DFT results

formula	space group	measured	method	result
rhombohedral F6SnZn	R-3, No. 148	volume 13.55 Å³/atom (diffraction)	r²SCAN+U	volume 13.3 Å^3/atom
rhombohedral AsBO3	R3c, No. 161	-	r²SCAN+D4	volume 13.1 Å^3/atom
HTT CuLa2O4	-	CuLa2O4 (Cmce): density 7.03 g/cm³ (single crystal, annealed in N2)	r²SCAN+rVV10	crystallographic density Dx 7.22 g cm⁻³; decomposition energy ΔEd (compound minus competing phases) 17 meV atom⁻¹; cohesive energy 6.34 eV/atom
Na2CuIO6	P21/c	-	r²SCAN	volume 10.7 Å^3/atom
orthorhombic BCd2NiO5	Pbam, No. 55	-	r²SCAN+U	E_form -1.59 eV/atom
NaCuS	P4/nmm	-	HSE	theoretical energy band gap 1.69 eV
monoclinic LiNa2O4V	Pc, No. 7	-	r²SCAN	crystallographic density Dx 2.67 g cm⁻³; decomposition energy ΔEd (compound minus competing phases) 0 meV atom⁻¹; cohesive energy 4.89 eV/atom
hexagonal KNSn	P63mc, No. 186	-	vdW-DF-cx	net magnetization 0.00 Bohr magnetons per atom
hexagonal AgMg3	P63/mmc, No. 194	-	r²SCAN	volume 20.9 Å^3/atom
ZrWCo4Ga2	I41/amd	-	r²SCAN	net magnetization 0.50 Bohr magnetons per atom
rhombohedral As3Ni2Sn3	R-3, No. 148	-	r²SCAN	volume 20.7 Å^3/atom
triclinic Ag2AsO6Rh	P-1, No. 2	-	r²SCAN	E_form -0.74 eV/atom
tetragonal B2Mo5P	I4/mcm, No. 140	-	r²SCAN	volume 12.4 Å^3/atom
tetragonal BeMn2N3	I-4m2, No. 119	-	r²SCAN+rVV10	highest magnetic moment on any atom 2.45 μB; saturation magnetic polarisation Js 0.00 T; spin polarization ratio at the Fermi energy (absolute value) 0.0 %; energy gain of the FM state over the most stable alternative spin configuration -28 meV per magnetic atom
monoclinic AgAlP2Se6	C2, No. 5	-	HSEsol	theoretical smallest direct gap 2.33 eV; crystallographic density Dx 4.69 g cm⁻³; decomposition energy ΔEd (compound minus competing phases) -46 meV atom⁻¹
wurtzite BP	P63mc, No. 186	BP (F-43m): formation enthalpy -115.5 kJ/mol (298 K, fluorine combustion calorimetry)	HSE	E_form -0.48 eV/atom